Calculated properties

tetragonal WCaO4 (I4_1/a, No. 88), +2.25% shear strain between [110] and [001]
functional: hybrid DFT (HSE06)
remark: without LO-TO splitting
highest Γ-point phonon frequency: 949 cm-1
observed: unstrained WCaO4 (I41/a): highest zone-centre phonon 911 cm⁻¹ (room-temperature Raman scattering)

tetragonal RhNb4 (I4/m, No. 87)
functional: hybrid DFT (HSE06)
remark: without LO-TO splitting
highest Γ-point phonon frequency: 255 cm-1

orthorhombic GaMn (Cmcm, No. 63), +2.4% shear strain between [100] and [010]
functional: DFT (r2SCAN)
remark: without LO-TO splitting
highest Γ-point phonon frequency: 259 cm-1

trigonal Sc6O (P-31m, No. 162), at 2 GPa
functional: DFT (r2SCAN)
remark: without LO-TO splitting
highest Γ-point phonon frequency: 376 cm-1

hexagonal Zr5Sc (P-62m, No. 189)
functional: hybrid DFT (HSE06)
remark: without LO-TO splitting
highest Γ-point phonon frequency: 225 cm-1

rhombohedral Al3B4N7 (R3m, No. 160), at 2.5 GPa
functional: DFT (r2SCAN)
remark: without LO-TO splitting
highest Γ-point phonon frequency: 1251 cm-1

orthorhombic Ga2InAs3 (C222, No. 21)
functional: DFT (PBEsol)
remark: without LO-TO splitting
highest Γ-point phonon frequency: 251 cm-1

AgPdSn (Imm2)
functional: DFT (PBEsol)
remark: without LO-TO splitting
highest Γ-point phonon frequency: 166 cm-1

monoclinic NbP2 (C2/m, No. 12)
functional: DFT (PBEsol)
remark: without LO-TO splitting
highest Γ-point phonon frequency: 437 cm-1

δ′-Ti2N, -2% biaxial strain in the (100) plane
functional: GFN1-xTB (tight binding)
remark: without LO-TO splitting
highest Γ-point phonon frequency: 366 cm-1

tetragonal Cu8Mn (I4/mmm, No. 139), on the lattice of MnPt8
functional: MACE-MPA-0 (machine-learned potential)
remark: without LO-TO splitting
highest Γ-point phonon frequency: 139 cm-1

KAg3HfSe4 (P-43m)
functional: DFT (PBEsol)
remark: without LO-TO splitting
highest Γ-point phonon frequency: 257 cm-1

orthorhombic Ir4CaSrGe4 (Cmmm, No. 65), +1.5% biaxial strain in the (001) plane, other dimensions held
functional: DFT (PBEsol)
remark: without LO-TO splitting
highest Γ-point phonon frequency: 253 cm-1

trigonal Y2InSc3N6 (P3m1, No. 156)
functional: PET-OMAD-S (machine-learned potential)
remark: without LO-TO splitting
highest Γ-point phonon frequency: 618 cm-1

trigonal HfSeTe (P3m1, No. 156)
functional: optB88-vdW
remark: without LO-TO splitting
highest Γ-point phonon frequency: 190 cm-1

monoclinic SnZrO4 (Pc, No. 7)
functional: PET-OMat-S (machine-learned potential)
remark: without LO-TO splitting
highest Γ-point phonon frequency: 717 cm-1